crystal; space group; system; method; remark; result; measured
yttrium orthoaluminate (YAlO3); R-3c; started as R3c; MACE-MPA-0 (machine-learned potential); -; V/N 10 Å3/atom; YAlO3 (P63/mmc): volume = 12.34 Å³/atom (diffraction)
CsCl-type thallium(I) iodide; Pm-3m; -; GGA-PBE; -; "density ρ 6.989 g/cm3; mean nearest-neighbor separation 3.711 Å; cell parameter a 4.286 Å; mean distance d_avg of the 8 nearest atoms from the I site 3.711 Å"; density = 7.45 g/cm³ (cubic, calculated from unit cell), a = 4.2 Å (cP2)
tetragonal silicon disulfide; I-42d; -; PBE+D3; -; V/N 22 Å3/atom; volume = 21.34 Å³/atom (diffraction)
yttria (Y2O3); R-3c; -; GW (G0W0 from PBE); -; calculated smallest valence-to-conduction band gap at the same k-point 6.023 eV; Y2O3 (cubic, Ia-3): band gap = 5.6 eV
low cristobalite (silica); -; -; rigid-ion Morse (force field); -; "elastic constant C44 69.63 GPa; Poisson's ratio (Hill) -0.144; longitudinal wave speed cL in a polycrystal 5.259 km s⁻¹; isotropic aggregate VS 3.946 km s⁻¹; Debye characteristic temperature from elastic data 532.9 K"; "C44 = 67.2 GPa (single crystal, Brillouin scattering), Poisson's ratio = -0.166 (low cristobalite), Debye temperature = 475 K (α-cristobalite, calorimetric, low-temperature limit, approximate); SiO2 (amorphous): transverse speed of sound = 3700 m/s; SiO2 (amorphous, fused quartz): longitudinal speed of sound = 5.96 km/s (isotropic glass)"
PtNi; R-3m; -; LDA; -; magnetic moment 0.4 Bohr magnetons per atom; Ni0.5Pt0.5 (alloy, Fm-3m): saturation moment per atom = 0.22 μB (average moment per atom)
MgCd3Hg3Te7; R3m; -; RPBE; -; effective mass of electrons 0.04 m_0; -
Ga3Ir2La2Sb3; Cm; -; PET-MAD-S 1.6 (machine-learned potential); -; minimum optical phonon frequency ω_min at the Γ point (imaginary modes negative) 53.73 cm⁻¹; -
Zn2MnLa; P4/mmm; on the lattice of LaMnAu2; LDA (VWN); -; "electronic DOS in a window of about ±0.2 eV centered on the Fermi energy 0.859 states/eV per atom; average Fermi velocity 3.197 10⁵ m/s; spin polarisation in the vicinity of the Fermi level -21.51 %; largest local spin magnetic moment μ_spin 3.409 μB"; -
ordered Sn0.5Si0.5C; P63mc; -; GGA-PBE; without LO-TO splitting; top zone-centre optical mode 857 cm⁻¹; -
RbLaAsCl; R3m; +1% biaxial strain in the (0001) plane, other dimensions held; HSE06@PBE; -; calculated smallest valence-to-conduction band gap at the same k-point 2.695 eV; -
AlB2P3; Cmcm; -; rev-vdW-DF2; -; calculated Eg 0.5 eV; -
Hg2Cd4SeTe5; P3m1; +1.2% biaxial strain in the (0001) plane; Stillinger-Weber (force field); -; V/N 33 Å3/atom; -
CoNiSi4; R-3m; +0.5% biaxial strain in the (10-10) plane; SevenNet-l3i5 (machine-learned potential); -; "strain energy 0.353 meV atom⁻¹; direction-averaged in-plane stress σip (positive for tension) 0.886 GPa"; -
TaNaSO2; P4/mmm; -1% biaxial strain in the (110) plane; LDA; doubtful; orientationally averaged effective hole mass (harmonic average) 0.429 m_0; -
Sc2GeSiO7; Cm; -; GGA-PBEsol; -; effective mass of electrons 2.30 m_0; -